First-principles data

In experiments on SnSe (Pnma), the formation enthalpy is -91 kJ/mol, or -0.472 eV/atom. α-SnSe (space group Pnma) was studied in SevenNet-0 (machine-learned potential) (remark: doubtful: it includes the strain energy of another functional's geometry), where its energy of formation equals -0.45 eV per atom.
Within GGA-PBE, HfMg7 (space group Fm-3m, no. 225) is found to have a lowest optical phonon at the zone centre (negative if imaginary) of 81.92 cm⁻¹.
Within MACE-MPA-0 (machine-learned potential), ordered MgGa0.5Al1.5O4 (space group Cm, no. 8) (uniaxial strain ∥ [010]: +1.5%) is found to have an energy relative to the unstrained cell of 0.898 meV/atom and a uniaxial stress, positive in tension of 1.866 GPa.
Within GGA-PBEsol, lutetium orthoaluminate (space group P63/mmc, no. 194) is found to have a volume of 11.3 Å³ per atom.
Measurements on unstrained HfB2 (P6/mmm) find a Young's modulus of 500 GPa (polycrystal). Measurements on unstrained HfB2 (hexagonal, P6/mmm) find a shear modulus of 236 GPa (average shear modulus). Within PET-OMAD-S (machine-learned potential), hafnium diboride (space group P6/mmm, no. 191) (with the lattice vectors of AlB2) is found to have a shear modulus (Hill average) of 309.9 GPa, a Young's modulus (Hill average) of 743.9 GPa, an elastic constant C11 of 840.5 GPa, an elastic constant C12 of 145.5 GPa, an elastic constant C13 of 286.1 GPa and an elastic constant C33 of 612.2 GPa.
Within PET-OMAD-S (machine-learned potential), half-Heusler GePtTi (space group F-43m, no. 216) is found to have a volume of 17.3 Å³ per atom.
Ca2PI (space group R-3m) (-1.2% uniaxial strain along [11-20]) was studied in PBE+D3(BJ), where its hole mass (harmonic mean over directions) equals 0.661 m_e, its energy relative to the unstrained cell equals 0.859 meV/atom and its uniaxial stress, positive in tension equals -0.819 GPa.
Within GFN1-xTB (tight binding), 8H-carborundum (space group P63mc, no. 186) (under biaxial strain of +3% in the (0001) plane, other dimensions fixed) is found to have an energy relative to the unstrained cell of 31.08 meV/atom and a mean in-plane stress, positive in tension of 13.78 GPa.
Within revTPSS, Ag2Cu4Ni (space group I4mm, no. 107) (-1.5% isotropic strain within the (001) plane) is found to have a density of states within about 0.2 eV of the Fermi level of 0.366 states/eV per atom.
Within GGA-PBEsol, In2GaS3 (space group P-3m1) is found to have a density of 5.329 g/cm³, a mean distance to the nearest neighbour of 2.709 Å, a lattice constant a of 3.878 Å, a lattice constant c of 9.466 Å and a mean distance from the S site to its 6 nearest neighbours of 2.739 Å.
ordered GaSe0.5S0.5 (space group P-6m2, no. 187) (-1.5% isotropic strain within the (0001) plane) was studied in DFT-LDA, where its energy relative to the unstrained cell equals 4.148 meV/atom and its mean in-plane stress, positive in tension equals -2.036 GPa.
Within GGA-PBE, ordered Hf0.75Zr0.25O2 (space group P1, no. 1) is found to have an energy of formation of -3.42 eV per atom.
ordered Al0.8Ga0.2N (space group R3m, no. 160) (-0.8% isotropic strain within the (0001) plane) was studied in GGA-PBEsol, where its mean electron mass equals 0.38 electron masses.
Within HSE06@PBE, ordered Sn0.2Si0.8C (space group I-4, no. 82) is found to have a calculated smallest direct gap of 3.007 eV.
Experimentally, unstrained GaP (F-43m) has a band gap of 2.26 eV (approximate). Within GW (G₀W₀@PBE), gallium(III) phosphide (space group R-3m, no. 166) (-0.75% isotropic strain within the (0001) plane) is found to have a calculated band gap of 1.20 eV.
Within GGA-PBEsol, B2 MnPd (remark: not the ground state; doubtful) is found to have a mean Fermi velocity of 4.860 10⁵ m/s.